HSE06@PBE gives α-PbO2-type GeO$_2$ (100) (4.4 Å thick film) a calculated band-gap energy of 3.78 eV. In the lab, bulk GeO2 (rutile, P42/mnm) shows a band gap of 4.68 eV (10 K, optical absorption).
HSE06@PBE predicts that ferroelectric orthorhombic HfO$_2$ (100) (10.4 Å thick film) has a calculated band-gap energy of 6.00 eV. In experiments on bulk HfO2 (monoclinic, P21/c), the band gap is 5.8 eV.
DFT-PBE gives the (0001) surface of Ni2Ga3 in P-3m1 (4.9 Å film) a calculated band-gap energy of 0.00 eV.
HSE06@PBE predicts that ZrOTe in P2$_1$3 has a calculated band-gap energy of 2.17 eV.
DFT (LDA) gives In$_2$AlAs$_2$Sb (100) in Imm2 (6.5 Å thick film) a calculated band-gap energy of 0.33 eV.
HSE06@PBE predicts that ordered Na$_{0.5}$Li$_{0.5}$Ta$_{0.5}$Nb$_{0.5}$O$_3$ in C2 (remark: doubtful: the step to a band edge, which was taken from another method's bands, may not hold here) has a calculated band-gap energy of 5.84 eV.
DFT-HSE06 gives ordered Hf$_{0.5}$Ti$_{0.5}$O$_2$ in C2 a calculated band-gap energy of 4.08 eV. Experiment gives Hf0.5Ti0.5O2 (orthorhombic, Pbcn) an optical gap of 3.42 eV (nanostructure, nanocrystalline sputtered film, allowed indirect transition, optical transmission).
DFT-r2SCAN gives Nb2O5 in Pbam a calculated band-gap energy of 3.03 eV. Experiment gives Nb2O5 (phase not stated) a band gap of 3.4 eV (n-type).